First-principles data

crystal	space group	system	theory	volume [Å3/atom]	expt.
Cu2SnTe3	Cm	-	HSE06	29.0	-
WSnCu6Se4S4	Imm2	+1.6% biaxial strain in the (010) plane	HSE06	22.0	-
ordered BaAl1.5Ga0.5Te4	P-42m	-	N12	34.5	-
Zn2Sr2OSe2F2	I4/mmm	-	r²SCAN	17.4	-
Sc3K3SeS2Te3	Cm	-	PBEsol	27.0	-
PtTe2	P-3m1	-1% uniaxial strain along [11-20]	PET-OMat-S (machine-learned potential)	26.0	unstrained PtTe2 (P-3m1): volume = 24.43 Å³/atom (diffraction)
Al4CoRu2	R-3m	-	optPBE-vdW	14.5	-
Hg6S3Se2Te	P3m1	-	LDA	27.3	-